DFT results

AM05 gives zeta phase Zn13Fe (+1.5% equibiaxial strain in (001), other strain components zero) a density of states within about 0.4 eV of the Fermi level of 0.283 states/eV per atom.

WC gives Pt2CoRuSi8 in P2/m, #10 (2.5 GPa) a density of states within about 0.4 eV of the Fermi level of 0.284 states/eV per atom.

DFT-r2SCAN gives NbHfPb2O6 in Fm-3m, #225 a density of states within about 0.4 eV of the Fermi level of 0.390 states/eV per atom.

DFT-PBE predicts that PdCo2RuSi8 in Pmmm, #47 has a density of states within about 0.4 eV of the Fermi level of 0.323 states/eV per atom.

DFT-r2SCAN gives V2WNbS8 in Imm2, #44 a density of states within about 0.4 eV of the Fermi level of 0.556 states/eV per atom.

DFT-r2SCAN predicts that ordered Ta0.5Nb0.5O2 in Pmn2_1, #31 has a density of states within about 0.4 eV of the Fermi level of 0.382 states/eV per atom.

PBE+D3(BJ) predicts that SnGa4Te7 in P-3m1 has a density of states within about 0.4 eV of the Fermi level of 0.433 states/eV per atom.

PBE+D3(BJ) gives Pt2Ti2SSe7 in P3m1, #156 (+5.4% shear deformation between [1-100] and [11-20]) a density of states within about 0.4 eV of the Fermi level of 0.334 states/eV per atom, an energy relative to the unstrained cell of 8.577 meV/atom and a shear stress of 2.506 GPa.

DFT-PBEsol predicts that rock-salt ZnTe has a density of states within about 0.4 eV of the Fermi level of 0.419 states/eV per atom, a shear modulus (Hill average) of 23.02 GPa, a Young's modulus (Hill average) of 61.74 GPa, an energy relative to the wurtzite structure of 233.7 meV/atom, a Poisson's ratio (Hill average) of 0.341 and a longitudinal speed of sound in a polycrystal of 3.673 km/s. In the lab, ZnTe (F-43m) shows a shear modulus of 23.4 GPa, a Poisson's ratio of 0.3 (isotropic average of measured elastic constants) and a longitudinal speed of sound of 3.8 km/s (298 K). In the lab, ZnTe (zincblende, F-43m) shows a Young's modulus of 64 GPa (isotropic polycrystal average).

LAK gives Pt3V2SSe9 in P3m1, #156 a density of states within about 0.4 eV of the Fermi level of 0.351 states/eV per atom, a spin polarisation near the Fermi level of 64.77 % and a largest spin moment on one atom of 1.584 μB.

LDA (VWN) predicts that Nb5Ge3 in I4/mcm, #140 has a density of states within about 0.4 eV of the Fermi level of 0.454 states/eV per atom.

rev-vdW-DF2 gives SbB2N3 in P3m1, #156 (with the lattice vectors of AlB2N3) a density of states within about 0.4 eV of the Fermi level of 0.102 states/eV per atom.

DFT-r2SCAN gives InAg9AuGe in Pm, #6 a density of states within about 0.4 eV of the Fermi level of 0.280 states/eV per atom.

WC predicts that Pt4Ga7Al in Amm2 has a density of states within about 0.4 eV of the Fermi level of 0.403 states/eV per atom.

DFT-PBEsol gives ordered Ge0.75Si1.25C in Pm, #6 (15 GPa) a density of states within about 0.4 eV of the Fermi level of 0.177 states/eV per atom.

DFT (LDA) predicts that HfRuV2S8 in P2/m has a density of states within about 0.4 eV of the Fermi level of 0.642 states/eV per atom.

DFT-PBE gives TaVO4 in I41md (on the lattice of TaNbO4) a density of states within about 0.4 eV of the Fermi level of 0.335 states/eV per atom, a spin polarisation near the Fermi level of 97.13 % and a largest spin moment on one atom of 2.053 μB.

DFT-PBEsol gives SnRu2Sr3O9 in Cmmm, #65 (ε_biax = -1.5% in the (001) plane) a density of states within about 0.4 eV of the Fermi level of 0.626 states/eV per atom and a largest spin moment on one atom of 0.002 μB.

r2SCAN+rVV10 gives Ti3ZrS4Se4 in P3m1, #156 a density of states within about 0.4 eV of the Fermi level of 0.197 states/eV per atom.

GFN1-xTB (tight binding) gives NbSSe in P-6m2, #187 (ε_biax = -0.75% in the (0001) plane) a density of states within about 0.4 eV of the Fermi level of 1.050 states/eV per atom, an energy relative to the unstrained cell of 0.496 meV/atom and a mean in-plane stress, positive in tension of -0.894 GPa.

LAK predicts that ZrHf2C3 in Fmmm, #69 has a density of states within about 0.4 eV of the Fermi level of 0.109 states/eV per atom.

DFT-PBE gives Ca3P2As4I4 in P3m1 a density of states within about 0.4 eV of the Fermi level of 0.610 states/eV per atom.

DFT-r2SCAN predicts that Sn6O in P-31c, #163 has a density of states within about 0.4 eV of the Fermi level of 0.452 states/eV per atom.

TPSS predicts that AgCuAs2S2 in Pmn21 (-1% biaxial strain in the (010) plane) has a density of states within about 0.4 eV of the Fermi level of 0.082 states/eV per atom.

DFT-r2SCAN predicts that VTiSi4 in P2/c, #13 ([100] axis strained uniaxially by -2%) has a density of states within about 0.4 eV of the Fermi level of 0.351 states/eV per atom, an energy relative to the unstrained cell of 4.125 meV/atom and a uniaxial stress, positive in tension of -5.144 GPa.

DFT-PBE predicts that W6Cr7 in R-3m (-0.75% biaxial strain in the (0001) plane) (remark: doubtful: the average over energy may be far from the value at the Fermi level itself, and can even change the other way) has a density of states within about 0.4 eV of the Fermi level of 1.054 states/eV per atom.

DFT-PBE gives SnMnCaO4 in Imma, #74 (remark: doubtful) a density of states within about 0.4 eV of the Fermi level of 0.086 states/eV per atom and a spin polarisation near the Fermi level of 60.06 %.

vdW-DF2 gives TiWO4 in Pmmm, #47 (ε_biax = +3% in the (100) plane) a density of states within about 0.4 eV of the Fermi level of 0.487 states/eV per atom, an energy relative to the unstrained cell of 21.59 meV/atom and a mean in-plane stress, positive in tension of 10.03 GPa.

DFT-r2SCAN predicts that RuCoNi2Si8 in Cm has a density of states within about 0.4 eV of the Fermi level of 0.253 states/eV per atom.

DFT-r2SCAN predicts that Co6MgGe6 in P6/mmm, #191 ([11-20] axis strained uniaxially by +2.4%) has a density of states within about 0.4 eV of the Fermi level of 0.469 states/eV per atom, an energy relative to the unstrained cell of 5.629 meV/atom and a uniaxial stress, positive in tension of 5.953 GPa.

RPBE predicts that Sn2CuAu in R3, #146 has a density of states within about 0.4 eV of the Fermi level of 0.386 states/eV per atom.

DFT-PBEsol gives Zr4Ta4SiCN4 in C222 a density of states within about 0.4 eV of the Fermi level of 0.439 states/eV per atom.